ordered Mg0.5Zn0.5O [#156], P3m1 configuration, 33% heteroatomic pairs | r²SCAN | volume 11.8 Å³ per atom
CoNi4Si10 [R-3m], -1.2% biaxial strain in the (0001) plane | DFT-LDA | volume 12.5 Å³ per atom
3C-silicon carbide, -1% axial strain in the [001] direction | MACE-MPA-0 (machine-learned potential) | volume 10.5 Å³ per atom; vs observed: unstrained SiC (F-43m): volume 10.35 Å³/atom (diffraction)
hafnium germanate (HfGeO4) [#119] | MACE-MPA-0 (machine-learned potential) | volume 12.6 Å³ per atom; vs observed: HfGeO4 (I41/a): volume 10.34 Å³/atom (diffraction)
AsTaO4 [#65] | GGA-PBEsol | volume 12.0 Å³ per atom
cadmium sulphate (CdSO4) [#63] | SevenNet-0 (machine-learned potential) | volume 12.8 Å³ per atom; vs observed: CdSO4 (Pmn21): volume 12.12 Å³/atom (diffraction)
zinc-blende GaP [F-43m] | DFT-LDA | volume 19.6 Å³ per atom; vs observed: volume 20.24 Å³/atom (diffraction)
Ti5NbN6 [#164], +2.25% axial strain in the [1-100] direction | GGA-PBEsol | volume 9.6 Å³ per atom
InGa3O6 [R32] | SevenNet-l3i5 (machine-learned potential) | volume 10.9 Å³ per atom
Zn5S3Te2 [I-4m2] | GGA-PBE | volume 23.6 Å³ per atom
B3 aluminum antimonide | GGA-PBEsol | volume 29.3 Å³ per atom; vs observed: volume 28.86 Å³/atom (diffraction)
Mo2Fe [#69], +1% axial strain in the [001] direction | GGA-PBE | volume 14.5 Å³ per atom